How well do first-principles methods describe Ti6BSi2 (P-62m)?

### Lattice constant a
| source | value | notes |
|---|---|---|
| measured | 6.801 Å | diffraction |
| measured | 6.803 Å | polycrystal, 295 K, X-ray diffraction |
| DFT-PBEsol | 6.727 Å | calculated |
| DFT-r2SCAN | 6.774 Å | calculated |
| DFT-PBE | 6.788 Å | calculated |

### Lattice constant c
| source | value | notes |
|---|---|---|
| measured | 3.337 Å | polycrystal, 295 K, X-ray diffraction |
| measured | 3.338 Å | diffraction |
| DFT-PBE | 3.315 Å | calculated |
| DFT-PBEsol | 3.279 Å | calculated |
| DFT-r2SCAN | 3.303 Å | calculated |

### Volume
| source | value | notes |
|---|---|---|
| measured | 14.86 Å³/atom | diffraction |
| PET-OMat-S (machine-learned potential) | 14.72 Å³/atom | calculated |
| r²SCAN+rVV10 | 14.5 Å³/atom | calculated |
| SevenNet-l3i5 (machine-learned potential) | 14.72 Å³/atom | calculated |
| DFT-PBE | 14.7 Å³/atom | calculated |
| DFT-r2SCAN | 14.58 Å³/atom | calculated |
| SevenNet-0 (machine-learned potential) | 14.73 Å³/atom | calculated |
| MACE-MPA-0 (machine-learned potential) | 14.62 Å³/atom | calculated |
| DFT-PBEsol | 14.28 Å³/atom | calculated |
| PET-OMAD-S (machine-learned potential) | 14.28 Å³/atom | calculated |
| OFR2 | 14.43 Å³/atom | calculated |